Calculated properties

SrZn3Cu2 in P6/mmm, hexagonal / PET-OMAD-S (machine-learned potential) / incompressibility: 75 GPa
Zn2CdSSe2 in P1, triclinic / r2SCAN / average distance from Zn to its 4 nearest neighbors: 2.426 Å
HgZnS2 in P63mc, hexagonal, Se at the S position (next to 1 Hg and 3 Zn), 1 in 16 / r2SCAN / ΔE_sub: 0.1 eV
gamma-indium monoselenide, 2D sheet, 2 layers / PBE+D3(BJ) / theoretical bandgap: 1.0 eV [expt.: InSe (R3m): band gap = 1.67 eV (nanostructure, 3 layers, 300 K, Photoluminescence)]
(010) TiTaAl4 surface in Amm2, orthorhombic, 5.9 Å film / PBEsol / near-Fermi-level density of states (DOS, window half-width ≈ 0.2 eV): 0.643 states/eV per atom
PaIr3 in P4/mmm, Ag substituting for Ir (site 2 of 2), under +2.4% of biaxial strain in the (001) plane, 1 in 24 / PBEsol / a: 4.134 Å / c: 3.954 Å / average distance from the dopant site to its 12 nearest neighbors: 2.905 Å / relative change in mean atomic volume: -0.010 %
scandium tantalate (ScTaO4) in Cmmm, orthorhombic, under -1.6% of biaxial strain in the (001) plane ({001} on the underlying tetragonal axes) / PBEsol / a: 6.553 Å / b lattice parameter: 6.742 Å / c: 3.143 Å
zirconium trichloride (ZrCl3) in P63/mcm, hexagonal, neutral O in an interstitial position, 24-atom cell, Zr-rich / MACE-MPA-0 (machine-learned potential) (remark: doubtful: it includes the strain energy of another functional's geometry) / formation enthalpy: -2.7 eV